Calculated properties

When Al4 As1 P3 (space group I-42m) is calculated with PET-OMat-S (machine-learned potential), the bulk modulus is 79 GPa. When Bi3 S1 Se2 Te3 Tl3 (space group Cm) is calculated with sX-LDA, the calculated smallest valence-to-conduction band gap at the same k-point is 0.423 eV and the m_h* (harmonic average over directions) is 0.136 mₑ. When AgPbSeF (space group P4/nmm) (-1.5% biaxial strain in the (001) plane) is calculated with PBEsol, the static relative permittivity is 54.6. We ran SOGGA11-X on Ba1 Li1 P1 (space group P6_3/mmc) and found that its calculated smallest valence-to-conduction band gap at the same k-point is 3.234 eV. We ran PBEsol on F6 Ti1 Zn1 (space group Fm-3m) and found that its Hill-averaged Poisson ratio is 0.332, its longitudinal sound velocity v_l (polycrystalline) is 6.548 km/s, its transverse elastic wave velocity in the polycrystal is 3.285 km/s and its Debye temperature from elastic wave velocities is 448.8 K. We ran r2SCAN on C2 La5 Si1 Sn1 Y1 (space group Immm) and found that its V/N is 27.0 Å3/atom. When La3 S6 Sc1 (space group P3m1) is calculated with PBEsol, the static relative permittivity is 21.9. We ran PET-OMat-S (machine-learned potential) on C4 Mo2 Si1 Zr1 (space group P3m1) and found that its min. optical phonon freq. at Γ (imag. as negative) is 88.67 cm-1. When Al2 As3 In2 P1 (space group P-4m2) is calculated with BEEF-vdW, the min. optical phonon freq. at Γ (imag. as negative) is 55.45 cm-1. When O1 Pb3 Sn1 (space group Pm-3m) is calculated with LDA, the DOS near E_F (about ±0.4 eV) is 0.293 states/eV per atom. When cristobalite-type PNO (space group I2_12_12_1) is calculated with RPA@r2SCAN, the formation energy is -1.15 eV atom⁻¹. As measured, PNO (alloy, I-42d) has a formation enthalpy of -371.7 kJ/mol (298 K, high-temperature solution calorimetry in sodium molybdate melt). We ran r2SCAN on ScAgSeTe (space group R-3m) (at 1 GPa) and found that its change in cell volume is -1.558 %. We ran MACE-MPA-0 (machine-learned potential) on Mo1 Nb3 Ru2 (space group P4/mmm) (remark: without LO-TO splitting) and found that its maximum zone-center phonon frequency (no LO-TO splitting) is 223 cm-1. We ran PBEsol on BaMg2Bi2 (space group I4/mmm) and found that its elastic stiffness c44 is 10.47 GPa, its Hill-averaged Poisson ratio is 0.305, its longitudinal sound velocity v_l (polycrystalline) is 2.926 km/s, its transverse elastic wave velocity in the polycrystal is 1.549 km/s and its Debye temperature from elastic wave velocities is 163.3 K. We ran r2SCAN on Ge1 Mo1 O2 (space group R-3m) ([11-20] axis strained by -3%, remaining dimensions unchanged) (remark: doubtful) and found that its DOS near E_F (about ±0.2 eV) is 0.315 states/eV per atom and its elastic strain energy is 8.873 meV per atom. We ran r2SCAN on Cu4 Ni1 Ru1 (space group P4/mmm) and found that its ρ is 9.816 g/cm^3, its average nearest-neighbor distance ⟨d_NN⟩ is 2.500 Å, its length of lattice vector a is 2.522 Å, its cell length c is 11.01 Å and its average distance from the Ru site to its 12 nearest neighbors is 2.614 Å. We ran PET-MAD-S 1.6 (machine-learned potential) on Tl4GeSb2Te (space group I-42m) (remark: without LO-TO splitting) and found that its maximum zone-center phonon frequency (no LO-TO splitting) is 197 cm-1. When γ-MoC (space group P-6m2) (-1% biaxial strain in the (0001) plane) is calculated with LDA, the V/N is 9.9 Å3/atom. We ran HSE06 on Al1 Li1 Se2 (space group I-42d) and found that its calculated smallest valence-to-conduction band gap at the same k-point is 3.966 eV. When Al1 Li1 Se2 (Pna21) is measured, the band gap is 3.6 eV (powder, optical band gap). When Ba1 S3 Ti1 (space group C2/m) is calculated with r2SCAN, the ρ is 3.992 g/cm^3, the average nearest-neighbor distance ⟨d_NN⟩ is 2.588 Å, the length of lattice vector a is 11.78 Å, the b-axis lattice constant is 6.782 Å, the cell length c is 5.895 Å and the conventional unit-cell parameter β is 96.13 °. We ran r2SCAN50 on Ag2HgSiSe4 (space group I-42m) and found that its calculated smallest valence-to-conduction band gap at the same k-point is 3.299 eV. When Zn5HgO6 (space group C2/m) is calculated with r2SCAN, the ρ is 8.190 g/cm^3, the average nearest-neighbor distance ⟨d_NN⟩ is 2.076 Å, the length of lattice vector a is 5.401 Å, the b-axis lattice constant is 9.292 Å, the cell length c is 5.372 Å and the conventional unit-cell parameter β is 110.3 °. We ran TM on Be1 Li2 Se4 Si1 (space group I-4) and found that its m_h* (harmonic average over directions) is 0.485 mₑ. We ran HSE06 on NaInSTe (space group Cc) (on the lattice of NaGaSTe) and found that its calculated smallest valence-to-conduction band gap at the same k-point is 2.656 eV. We ran PBEsol+DMFT on Ca1 Co1 P2 Rh1 (space group I-4m2) and found that its calculated band gap E_g is 0.00 eV. When Cd1 O6 Sr2 Zn3 (space group C2) is calculated with HISS+SOC, the Debye temperature from elastic wave velocities is 402.6 K. We ran MACE-MPA-0 (machine-learned potential) on Mg1 Zn4 (space group I4/m) and found that its min. optical phonon freq. at Γ (imag. as negative) is 68.26 cm-1. When S2 Se4 Sn2 Zr1 (space group P3m1) is calculated with r2SCAN+D3(BJ), the length of lattice vector a is 3.765 Å, the cell length c is 18.33 Å, the ρ is 5.230 g/cm^3, the average nearest-neighbor distance ⟨d_NN⟩ is 2.647 Å, the minimum first-shell distance around S is 2.570 Å and the longest S–X distance (X = first-shell neighbor) is 2.605 Å. We ran PBEsol on Ba3 Ca1 Se4 (space group P4/mmm) (-4.5% strain applied along the [110] axis) (remark: without LO-TO splitting) and found that its maximum zone-center phonon frequency (no LO-TO splitting) is 183 cm-1. We ran SOGGA on Cu2 Ge1 Pd3 (space group Cmmm) (-1% strain applied along the [010] axis) and found that its V/N is 13.3 Å3/atom. We ran r2SCAN on Mg1 Se4 Te1 Zn4 (space group Imm2) and found that its formation energy is -0.90 eV atom⁻¹. When Bi1 O12 Y6 (space group R-3) (-2.4% strain applied along the [0001] axis) is calculated with r2SCAN+SOC, the DOS near E_F (about ±0.4 eV) is 0.571 states/eV per atom, the elastic strain energy is 5.447 meV per atom and the uniaxial normal stress (compression negative) is -5.248 GPa.